Simulation summary

With DFT (r2SCAN), we obtain for Rb4PdO3 (Imma) a magnetization M of 0.00 μB/atom. With r2SCAN+D4, we obtain for AgBiS2 (P-3m1) a calculated smallest direct gap of 1.47 eV. With r2SCAN+U, we obtain for orthorhombic Mo3Fe2O12 an atomic volume of 16.6 Å³/atom. With DFT (r2SCAN), we obtain for Cu3TiO4 (P-1) a formation enthalpy of -1.61 eV/atom. Calculations on Ag15Ni2O3 (P-3m1) with DFT (r2SCAN) (remark: the magnetic order is undecided) yield a magnetization M of 0.00 μB/atom. With r2SCAN+U, we obtain for NiCr2O4 (Imma) (remark: the magnetic order is undecided) a maximum on-site magnetic moment of 2.43 Bohr magnetons, a μ_0M_s of 0.16 T and an E(lowest non-FM order) − E(FM) of -50 meV per magnetic atom. When NiCr2O4 (Fddd) is measured, the ordered moment is 1.83 μB (for Ni, 2 K, neutron powder diffraction). When NiCr2O4 (phase not stated) is measured, the saturation moment per atom is 0.043 μB (saturation magnetisation at low temperature). Calculations on CdSnO3 (Pnma) with DFT (r2SCAN) yield a ρ_calc of 7.65 g/cm³, an E_hull (compound itself excluded from the hull) of 9 meV atom⁻¹ and an E_coh of 4.21 eV/atom. In experiments on it, the density is 7.615 g/cm³ (perovskite type, X-ray cell volume). Calculations on Ga3Ti5 (I4/mcm) with DFT (r2SCAN) yield a formation enthalpy of -0.51 eV/atom. Calculations on YOs2O6 (P21/m) with DFT (r2SCAN) yield a ρ_calc of 9.00 g/cm³, an E_hull (compound itself excluded from the hull) of 24 meV atom⁻¹, an E_coh of 6.04 eV/atom and a Fermi-level density of states of 0.34 per eV per atom. With hybrid DFT (HSE06), we obtain for K3LuBr6 (R3) a calculated smallest direct gap of 5.80 eV. With DFT (r2SCAN), we obtain for WTi7 (Im-3m) a formation enthalpy of 0.09 eV/atom. Calculations on CdSrLi2P2 (Pmc21) with DFT (PBEsol) yield an atomic volume of 19.7 Å³/atom. With r2SCAN+U, we obtain for CoSrKF6 (P-1) a magnetization M of 0.00 μB/atom. With r2SCAN's bands with HSE06's correction to the gap (with spin-orbit coupling), we obtain for PbFCl-type BiOBr (temperature: 300, carriers: electrons, doping: 19) a calculated band gap including spin-orbit coupling of 2.70 eV. Experimentally, it has a band gap of 2.75 eV. Calculations on antiperovskite AlDy3C with r2SCAN+rVV10 yield an atomic volume of 22.9 Å³/atom. With DFT (r2SCAN), we obtain for Ti3ZrSb4 (P-3m1) a ρ_calc of 6.55 g/cm³, an E_hull (compound itself excluded from the hull) of 4 meV atom⁻¹, an E_coh of 4.36 eV/atom and a Fermi-level density of states of 0.79 per eV per atom.